DFT results

When Na3BrI2 (space group Cm) (Imm2 order) is calculated with PBEsol, the cell volume per atom is 40.4 Å^3/atom.
When orthorhombic Pd₂CuSn (space group #47) is calculated with PET-MAD-S 1.6 (machine-learned potential), the cell volume per atom is 15.5 Å^3/atom.
When tetragonal Mg₇NiO₈ (space group #123) is calculated with PBEsol, the electronic DOS in a window of about ±0.4 eV centered on the Fermi energy is 0.087 states/eV per atom and the highest spin moment of any atom is 1.354 μB.
When In3Al3Sb2As4 (space group P3m1) is calculated with r²SCAN, the harmonic mean of the directional hole effective masses is 0.173 m_0 and the median optical transition energy is 3.997 eV.
We ran r²SCAN+rVV10 on trigonal Sn₂PtTe₆ (space group #164) (remark: doubtful: two programs disagree under rev-vdW-DF2) and found that its cell length c is 18.23 angstrom.
When rhombohedral Hf₂Ti₂NbN₅ (space group #166) is calculated with HISS, the computed energy band gap is 0.00 eV.
We ran PBEsol on tetragonal PdNiAu₆ (space group #139) and found that its heat of formation is 0.00 eV/atom.
When orthorhombic Hf₃Co₂Ru₂Si₅ (space group #25) (on the lattice of Hf3Co2Ni2Si5) is calculated with r²SCAN, the nearest-neighbor distance averaged over all atoms is 2.345 angstrom and the average Ru-site bond length (8 nearest neighbors) is 2.550 angstrom.
We ran optB86b-vdW on post-perovskite MgGeO3 (space group Cmcm) and found that its E_onset (α = 10 μm⁻¹) is 4.594 eV, its reflectance at 589 nm is 11.63 %, its refractive index at 589 nm is 2.035, its absorption index k at 589 nm is 0.000, its refractive index at 193 nm is 2.286 and its absorption index k at 193 nm is 0.322. Measurements on MgGeO3 (phase not stated) find a refractive index of 1.755 (at 589 nm, middle principal value).
We ran vdW-DF on monoclinic In₅AlP₆ (space group #6) and found that its harmonic mean of the directional hole effective masses is 0.202 m_0.
We ran PBEsol on L21 Ni₂CuSn (-1% biaxial strain in the (111) plane) and found that its electronic DOS in a window of about ±0.2 eV centered on the Fermi energy is 0.529 states/eV per atom, its average Fermi velocity is 6.286 10⁵ m/s, its energy difference ΔE with respect to the unstrained lattice is 2.676 meV/atom and its mean in-plane stress (negative in compression) is -3.416 GPa.
When monoclinic Au₂N₂C₂SO (space group #6) (on the lattice of Ag2N2C2SO) is calculated with SevenNet-l3i5+D3(BJ) (machine-learned potential), the K0 is 15 GPa.
We ran PBEsol on orthorhombic Co₈InGeAl₆ (space group #69) and found that its mass density is 7.248 g/cm³, its nearest-neighbor distance averaged over all atoms is 2.446 angstrom, its a-axis lattice constant is 5.780 angstrom, its unit-cell edge length b is 8.082 angstrom, its cell length c is 16.10 angstrom and its average Ge-site bond length (8 nearest neighbors) is 2.476 angstrom.
When tetragonal Sc₅In₄Ge (space group #123) is calculated with TM, the electronic DOS in a window of about ±0.2 eV centered on the Fermi energy is 1.034 states/eV per atom.
We ran MVS on orthorhombic ZrTaMo₄ (space group #65) (+3.6% shear strain between [010] and [001]) and found that its computed energy band gap is 0.00 eV.
When BiVO4 (space group Cmcm) is calculated with DD-r²SCANH, the E_onset (α = 10 μm⁻¹) is 4.247 eV, the reflectance at 589 nm is 13.73 %, the refractive index at 589 nm is 2.178, the absorption index k at 589 nm is 0.000, the refractive index at 193 nm is 2.638 and the absorption index k at 193 nm is 1.191. In the lab, BiVO4 (phase not stated) shows a refractive index of 2.45 (single crystal, at 670 nm, mean refractive index).
When cubic CoInSn (space group #216) is calculated with r²SCAN, the K0 is 105 GPa.
We ran mBEEF on trigonal VWSiC₃ (space group #156) and found that its heat of formation is 0.23 eV/atom.
We ran SevenNet-l3i5 (machine-learned potential) on tetragonal ReMoO₆ (space group #123) (remark: without LO-TO splitting) and found that its maximum zone-center phonon frequency (no LO-TO splitting) is 798 cm⁻¹.
We ran r²SCAN on monoclinic In₃Ga₄AlAs₈ (space group #6) (+1% biaxial strain in the (010) plane) and found that its energy difference ΔE with respect to the unstrained lattice is 2.058 meV/atom and its mean in-plane stress (negative in compression) is 1.368 GPa.
When tetragonal HfZrCoSi₂ (space group #119) is calculated with LDA, the K0 is 158 GPa.
When trigonal Mo₂V₂STe₇ (space group #156) (-0.5% uniaxial strain along [0001]) is calculated with rev-vdW-DF2, the electronic DOS in a window of about ±0.4 eV centered on the Fermi energy is 0.464 states/eV per atom, the electron spin polarization in an energy window around EF is -11.72 %, the highest spin moment of any atom is 0.808 μB, the energy difference ΔE with respect to the unstrained lattice is 0.094 meV/atom and the σ_uniaxial (tensile > 0) is -0.194 GPa.
When tetragonal Pt₅CuAl₄ (space group #123) (on the lattice of Ni5CuAl4) is calculated with HSE06, the electronic DOS in a window of about ±0.2 eV centered on the Fermi energy is 0.256 states/eV per atom.
When tetragonal Ca₂LuAu₇P₃ (space group #119) is calculated with HSE06, the heat of formation is -0.54 eV/atom.
We ran HSE06 on Ba4GeTeIBr (space group Imma) (Imma order with 50% unlike pairs) and found that its mass density is 4.598 g/cm³, its nearest-neighbor distance averaged over all atoms is 3.368 angstrom, its a-axis lattice constant is 9.830 angstrom, its unit-cell edge length b is 10.02 angstrom and its cell length c is 14.03 angstrom.
We ran SCAN+rVV10 on L21 MnPd₂In (+3% biaxial strain in the (001) plane) and found that its electronic DOS in a window of about ±0.2 eV centered on the Fermi energy is 0.428 states/eV per atom, its average Fermi velocity is 7.674 10⁵ m/s, its electron spin polarization in an energy window around EF is -19.39 % and its highest spin moment of any atom is 4.150 μB. In experiments on unstrained MnPd2In (Fm-3m), the ordered moment is 4.3 μB (powder, for Mn, neutron diffraction).
When rhombohedral Cd₅Zn₂Se₃Te₄ (space group #160) (+2.25% shear strain between [1-100] and [11-20]) is calculated with r²SCAN, the nearest-neighbor distance averaged over all atoms is 2.658 angstrom, the shortest center-to-vertex distance in the Te coordination polyhedron is 2.642 angstrom and the maximum first-shell bond length around tellurium is 2.838 angstrom.
We ran r²SCAN on ThCr2Si2-type BaCu₂S₂ (+1.5% uniaxial strain along [110]) and found that its a-axis lattice constant is 3.903 angstrom, its cell length c is 12.60 angstrom, its mass density is 5.686 g/cm³, its nearest-neighbor distance averaged over all atoms is 2.563 angstrom, its shortest center-to-vertex distance in the Ba coordination polyhedron is 3.251 angstrom and its maximum first-shell bond length around barium is 3.303 angstrom. Measurements on unstrained BaCu2S2 (I4/mmm) find a = 3.91 Å.
We ran TM on orthorhombic PdS₂ (space group #58) (+1.2% biaxial strain in the (100) plane) and found that its cell volume per atom is 17.6 Å^3/atom. Experimentally, unstrained PdS2 (Pbca) has a volume of 18.99 Å³/atom (diffraction).
We ran r²SCAN on tetragonal Ru₂Ir₉Co (space group #123) (at 3 GPa) and found that its ΔV/V is -0.842 %.
When rhombohedral Pb₂Hf₇O₁₆ (space group #148) (+5.4% shear strain between [1-100] and [0001]) is calculated with r²SCAN (remark: doubtful), the harmonic mean of the directional hole effective masses is 1.073 m_0.
We ran HSE06+D3 on monoclinic AsOF (space group #9) and found that its a-axis lattice constant is 4.622 angstrom, its unit-cell edge length b is 9.840 angstrom, its cell length c is 4.591 angstrom, its mass density is 3.500 g/cm³, its nearest-neighbor distance averaged over all atoms is 1.774 angstrom and its lattice parameter β (conventional cell) is 92.40 °.